DFT results

We ran RPBE on CsGdHgSe3 in Cmcm and found that its E_form is -1.2 eV/atom.
When orthorhombic lead hafnate in Pbam is calculated with BLYP (remark: of the electrons alone, at long wavelengths), the n is 2.41 and the linear birefringence is 0.0574.
We ran B3LYP on sphalerite zinc(II) selenide and found that its lattice constant a is 5.781 Å. When it is measured, a = 5.66 Å (cF8).
We ran PBE+D3 on chromium monoboride (CrB) in Cmcm and found that its lattice constant a is 2.896 Å, its lattice parameter b is 7.774 Å and its unit cell dimension c is 2.890 Å. In the lab, it shows a = 2.978, b = 7.87, c = 2.935 Å (on the paper's own axes).